Calculated properties

* scheelite-type rubidium pertechnetate: PET-OMAD-S (machine-learned potential) bulk modulus 20 GPa
* tetragonal AgZn2InSe4 (I-42m, No. 121): r2SCAN lowest optical phonon at the zone centre (negative if imaginary) 45.06 cm⁻¹
* trigonal TlGeSbI6 (P312, No. 149): r2SCAN lattice constant a 7.710 Å, lattice constant c 7.648 Å, density 4.893 g/cm³, mean distance to the nearest neighbour 3.069 Å
* monoclinic ordered LiGaSe0.5S1.5 (C2, No. 5): HSE06 (remark: doubtful: it includes the strain energy of another functional's geometry) energy of mixing from LiGaS2 and LiGaSe2 in the I-42d structure 3.733 meV/atom
* monoclinic HfSnS4 (C2/c, No. 15): DD-RSH-CAM computed band gap 1.74 eV
* trigonal Sc2O2Se (P-3m1, No. 164): AM05 volume 14.1 Å³/atom
* Sc2S3 (R-3c), -0.8% biaxial strain in the (11-20) plane: LDA volume 19.9 Å³/atom
* indium antimonide-I: r2SCAN (remark: without LO-TO splitting) highest zone-center phonon 174 cm-1 [lab value: highest zone-centre phonon 180 cm⁻¹ (zinc blende, Raman spectroscopy)]
* orthorhombic CoBiSe (Pmn2_1, No. 31): mBEEF volume 19.4 Å³/atom
* tetragonal Pt2CdCu (P4mm, No. 99): LDA volume 14.7 Å³/atom
* monoclinic Sr2PdPtAs2 (Pc, No. 7): MACE-MPA-0 (machine-learned potential) transverse speed of sound in a polycrystal 1.964 km/s, elastic Debye temperature 226.9 K
* hexagonal Hf2GeN (P6_3/mmc, No. 194): MS-PBEl formation energy -1.11 eV/atom
* orthorhombic Tl2H2I3Br (Fmm2, No. 42): r2SCAN volume 32.8 Å³/atom
* 1T-HfSe2 (P-3m1), -2.4% uniaxial strain along [11-20]: LDA volume 22.8 Å³/atom
* hexagonal Cu3Sn (P6_3/mmc, No. 194), +2% (0001) biaxial strain, out-of-plane dimension fixed: PET-OMAD-S (machine-learned potential) lowest optical phonon at the zone centre (negative if imaginary) 44.03 cm⁻¹
* CdHgSeTe (P3m1): r2SCAN formation energy -0.42 eV/atom
* orthorhombic HOF (P2_12_12_1, No. 19), at 3 GPa: HSE06+D3 lattice constant a 3.907 Å, lattice constant b 4.703 Å, lattice constant c 5.577 Å, density 2.334 g/cm³, mean distance to the nearest neighbour 1.134 Å, shortest distance from O to its first shell of neighbours 0.993 Å
* Y2SbO2 (I4/mmm): PBEsol+SOC density of states within about 0.2 eV of the Fermi level 0.134 states/eV per atom
* rhombohedral ordered In0.5Ga2.5BSb4 (R3m, No. 160), -3% strain applied along the [11-20] axis: r2SCAN mean transverse strain 0.673 %
* tetragonal RhIn2 (I4/mcm, No. 140): optB88-vdW (remark: doubtful: it includes the strain energy of another functional's geometry) formation energy -0.30 eV/atom
* cubic TiWZn4 (F-43m, No. 216): r2SCAN density 9.778 g/cm³, mean distance to the nearest neighbour 2.593 Å, lattice constant a 6.945 Å, mean distance from the W site to its 16 nearest neighbours 2.911 Å
* monoclinic Li3BrICl (Cc, No. 9), -0.75% equibiaxial strain in (100): HSE06 computed smallest direct gap 5.478 eV
* rhombohedral ordered In0.2Al0.8N (R-3m, No. 166): PBEsol formation energy -1.00 eV/atom
* trigonal SnHgS2 (P3m1, No. 156), +0.5% strain applied along the [11-20] axis: HSE06 (remark: without LO-TO splitting) highest zone-center phonon 358 cm-1
* tetragonal CoRu3Pd4Si4 (I-42m, No. 121): r²SCAN+rVV10 magnetic moment 0.28 μB/atom
* 4H-zinc sulfide, +2% strain applied along the [11-20] axis: HSE06 computed band gap 3.35 eV [lab value: unstrained ZnS (4H, P63mc): band gap 3.85 eV]
* wurtzite magnesium selenide (P6_3mc, No. 186), +3.6% equibiaxial strain in (11-20): DD-r²SCANH computed band gap 4.08 eV [lab value: unstrained MgSe (zinc blende, F-43m): band gap 4.05 eV (300 K)]
* monoclinic ordered Ga0.5Al0.5BN2 (Cm, No. 8): LAK (remark: doubtful: it includes the strain energy of another functional's geometry) formation energy -0.83 eV/atom
* Au5Cu (Pmmm): EAM (force field) volume 16.1 Å³/atom
* rhombohedral MnSiO3 (manganese metasilicate) (R-3, No. 148), +1.6% (0001) biaxial strain, out-of-plane dimension fixed: HSE06 computed band gap 5.07 eV
* rhombohedral GaAlO3 (R-3, No. 148): TM volume 9.2 Å³/atom
* orthorhombic ordered Ga0.375Al0.625 (Cmmm, No. 65): HISS+SOC (remark: doubtful: it relaxed to a cell whose proportions differ from the given one's by over 8%) density of states within about 0.2 eV of the Fermi level 0.334 states/eV per atom